First-principles data

PBEsol gives orthorhombic PbBaPI in Pmm2 a lowest optical phonon at the zone centre (negative if imaginary) of -35.11 cm⁻¹.
As measured, MgSe (Fm-3m) has a density of 4.21 g/cm³ (rock salt) and a = 5.45 Å (rock-salt, 298 K). PBE gives rocksalt MgSe in Fm-3m a density of 4.113 g/cm³, a mean distance to the nearest neighbour of 2.752 Å, a lattice constant a of 5.504 Å and a mean distance from the Mg site to its 6 nearest neighbours of 2.752 Å.
PBEsol gives rhombohedral AlGaAsSb in R3m a hole mass (harmonic mean over directions) of 0.111 m_e, a shear modulus (Hill average) of 34.85 GPa, a Young's modulus (Hill average) of 87.84 GPa, an elastic constant C11 of 114.5 GPa and an elastic constant C12 of 37.94 GPa.
PBEsol gives tetragonal ScNaTe2 in I4/mcm a density of 4.505 g/cm³, a mean distance to the nearest neighbour of 2.969 Å, a lattice constant a of 8.049 Å, a lattice constant c of 7.352 Å and a mean distance from the Sc site to its 4 nearest neighbours of 2.803 Å.
LDA predicts that MoNbS4 in P-6m2 (+2.4% biaxial strain in the (0001) plane, other dimensions held) has a calculated band gap of 0.0 eV.
PBE predicts that rhombohedral Ga2Cr15Ho2B3 in R-3m has a volume of 13 Å³/atom.
r2SCAN predicts that monoclinic Al6N5As in Cm has a calculated smallest direct gap of 0.369 eV.
r2SCAN gives orthorhombic Sc4YN5 in Immm (under +4.5% shear between [100] and [010]) an energy relative to the unstrained cell of 12.47 meV/atom and a shear stress of 7.311 GPa.
LDA gives 1T-CrSe2 (under uniaxial strain of +2% in the [11-20] direction) a magnetic moment of 0.7 μB/atom.
PBEsol predicts that cubic WNa2O4 (under uniaxial strain of -1.5% in the [111] direction) has an electron effective mass of 0.52 m_e.
PBE gives hexagonal ordered NiSe0.5S0.5 in P-6m2 a density of states within about 0.2 eV of the Fermi level of 0.686 states/eV per atom and a mean Fermi velocity of 3.429 10⁵ m/s.
PBE gives monoclinic Zr2BiKO6 in C2/m an electron effective mass of 1.33 m_e.
PBEsol gives Ta2Nb2Mo2C3 in C2/m (-1.5% biaxial strain in the (001) plane) a lattice constant a of 10.89 Å, a lattice constant b of 3.035 Å, a lattice constant c of 7.208 Å, a density of 11.08 g/cm³, a mean distance to the nearest neighbour of 2.126 Å and a shortest distance from Mo to its first shell of neighbours of 2.116 Å.
PBE predicts that monoclinic Ni5CoIr2Si8 in Pm (+1.5% biaxial strain parallel to (001)) has a lattice constant a of 5.339 Å, a lattice constant b of 3.389 Å, a lattice constant c of 11.52 Å, a density of 7.661 g/cm³, a mean distance to the nearest neighbour of 2.316 Å and a shortest distance from Si to its first shell of neighbours of 2.272 Å.
In the lab, unstrained RuAs2 (Pnnm) shows a band gap of 0.8 eV (powder, 300 K, optical reflectance). MS2 predicts that marcasite-type RuAs2 in Pnnm (+2.4% biaxial strain in the (001) plane) (remark: doubtful: the k-points may have missed a band edge, or a crossing of bands) has a calculated band gap of 0.6 eV.
LDA (VWN) gives GeO2 in I41/amd (remark: doubtful: it includes the strain energy of another functional's geometry) an energy relative to the rutile structure of 87.80 meV/atom.
In the lab, TiN (Fm-3m) shows a volume of 9.51 Å³/atom (diffraction). r2SCAN gives hexagonal TiN in P6_3/mmc a volume of 10 Å³/atom.
Measurements on SiO2 (amorphous) find an electron mass of 0.5 m_e (film, tunnelling effective mass, thermally grown thin oxide, Fowler-Nordheim tunnelling). rev-vdW-DF2 predicts that β-cristobalite SiO2 in Fd-3m (at 3 gigapascals) has an electron effective mass of 1.50 m_e.
PBEsol predicts that Mg2Sn3O5 in I-4m2 has a density of 4.932 g/cm³, a mean distance to the nearest neighbour of 2.041 Å, a lattice constant a of 3.248 Å, a lattice constant c of 30.94 Å and a mean distance from the Sn site to its 4 nearest neighbours of 2.481 Å.
SevenNet-0 (machine-learned potential) predicts that trigonal Cd6SeS2Te3 in P31m has a shear modulus (Hill average) of 9.73 GPa, a Young's modulus (Hill average) of 26.88 GPa, an elastic constant C11 of 49.29 GPa, an elastic constant C12 of 32.23 GPa, an elastic constant C13 of 28.66 GPa and an elastic constant C33 of 60.64 GPa.
PET-OMat-S (machine-learned potential) gives a 2D form of CuTe (biaxial strain ε∥ = +3%) an energy relative to the unstrained cell of 15.50 meV/atom and a mean in-plane stress, positive in tension of 2.266 N/m.
PBE+D3(BJ) gives W4Se7Te in P3m1 (-1% biaxial strain in the (0001) plane) a volume of 20 Å³/atom.
PBE+D3(BJ) predicts that trigonal V2Hf3Se8Te2 in P3m1 (under uniaxial strain of +1.5% in the [1-100] direction) has a magnetic moment of 0.2 μB/atom.
HSE06 gives a 2D form of GaSBr a calculated band gap of 2.4 eV.